Calculations on Cu$_{2}$Ni$_{3}$Co (P3m1, No. 156) (+2.4% uniaxial strain parallel to [11$\bar{2}$0]) with DFT (PBEsol) yield a mean atomic volume of 10.8 Å^3/atom.
Calculations on magnesium gallate (MgGa$_{2}$O$_{4}$) (Pnma, No. 62) with GW (G₀W₀@PBE) yield a theoretical minimum direct band gap of 4.985 eV.
Calculations on CoRu$_{3}$MoTi$_{3}$ (P4mm, No. 99) (+1% biaxial strain parallel to (100)) with HSEsol (remark: doubtful) yield a mean atomic volume of 14.0 Å^3/atom.
With DFT (PBEsol), we obtain for CaPb2Te3 (Immm) (remark: without LO-TO splitting) a top zone-centre optical mode of 165 1/cm.
Calculations on CoAg$_{4}$ (Ibam, No. 72) with HSE06 hybrid DFT yield a net spin moment of 0.43 μ_B/atom.
With BEEF-vdW, we obtain for SrRhF6 (R-3m) a mean density of states in a window of roughly ±0.2 eV centred on E$_{F}$ of 0.783 states/eV per atom, a spin polarization near the Fermi level of -98.42 % and a largest single-site spin moment (m$_{max}$) of 0.659 μ_B.
With MS-PBEl, we obtain for ReRa$_{2}$NaO$_{6}$ (Fm$\bar{3}$m, No. 225) a formation energy from the elements of -2.17 eV atom⁻¹.
Calculations on orthorhombic tantalum(V) nitride (sheared by +2.25% between the [001] and [010] axes) with DFT (PBEsol) yield an electron effective mass of 0.39 mₑ.
Calculations on Al3P2As (C2/c) with BEEF-vdW yield a mean density of states in a window of roughly ±0.4 eV centred on E$_{F}$ of 0.341 states/eV per atom and an energy relative to the ordered Immm structure of 1.997 meV per atom.
With r2SCAN+D3(BJ), we obtain for hexaiodobenzene (C$_{6}$I$_{6}$) (P2$_{1}$/c, No. 14) a mean atomic volume of 25.4 Å^3/atom. In the lab, it shows a volume of 25.07 Å³/atom (100 K, diffraction).
Calculations on GaAg$_{2}$BSe$_{4}$ (I$\bar{4}$2m, No. 121) with WC (remark: doubtful: it includes the strain energy of another functional's geometry) yield an energy relative to the ordered I$\bar{4}$ structure of 61.15 meV per atom.
Calculations on YBaBS$_{4}$ (C2/m, No. 12) with DFT (PBEsol) yield a formation energy from the elements of -1.57 eV atom⁻¹.